{"compound": "Mo1 O8 Sb2 Ta1", "space_group": "I-4, #82", "method": "AM05", "net magnetic moment [μB/atom]": 0.08}
{"compound": "Pt1 S1 Se3 V1", "space_group": "Pm, #6", "method": "DFT-LDA", "net magnetic moment [μB/atom]": 0.15}
{"compound": "Cr3NbN4", "space_group": "P4/mmm", "method": "DFT (PBEsol)", "net magnetic moment [μB/atom]": 0.94}
{"compound": "quaternary Heusler MnCoNiSn", "method": "DFT (PBEsol)", "net magnetic moment [μB/atom]": 1.24, "experimental value": "saturation moment per atom = 1.2 μB (5 K, magnetisation isotherm to 50 kOe)"}
{"compound": "rutile MnF2", "system": "(001) biaxial strain, ε_∥ = +3.6%, ε_⊥ = 0", "method": "PW91", "remark": "not the ground state", "net magnetic moment [μB/atom]": 1.67}
{"compound": "Co1 Fe1 Mn2", "space_group": "P4mm, #99", "system": "(110) plane strained biaxially by +1.5%", "method": "DFT (PBEsol)", "net magnetic moment [μB/atom]": 1.69}
{"compound": "In1 Mo4 O17 V2", "space_group": "P-3m1, #164", "method": "r2SCAN meta-GGA", "net magnetic moment [μB/atom]": 0.04}
{"compound": "Br3 Mn1 Rb1", "space_group": "P63/mmc, #194", "system": "antiferromagnetic order between adjacent (0001) planes", "method": "DFT (PBE)", "net magnetic moment [μB/atom]": 0.00}
{"compound": "Co1 Ni1", "space_group": "P4/mmm, #123", "system": "(001) plane strained biaxially by +0.75%", "method": "DFT-LDA", "net magnetic moment [μB/atom]": 1.09, "experimental value": "unstrained Co1 Ni1 (alloy, Fm-3m): saturation moment per atom = 1.235 μB (magnetic induction)"}
{"compound": "MnRuCo2Ge2", "space_group": "P-3m1", "method": "DFT (PBEsol)", "net magnetic moment [μB/atom]": 0.84}
{"compound": "L10 NiFe", "space_group": "P4/mmm, #123", "system": "+1.5% strain along [001], no Poisson relaxation", "method": "WC", "net magnetic moment [μB/atom]": 1.63, "experimental value": "unstrained Fe0.5Ni0.5 (alloy, Fm-3m): saturation moment per atom = 1.65 μB (magnetisation)"}
{"compound": "Nb1 S8 V1 W2", "space_group": "Pmm2, #25", "system": "(010) biaxial strain, ε_∥ = +1.6%, ε_⊥ = 0", "method": "r²SCAN+D3(BJ)-ATM", "net magnetic moment [μB/atom]": 0.15}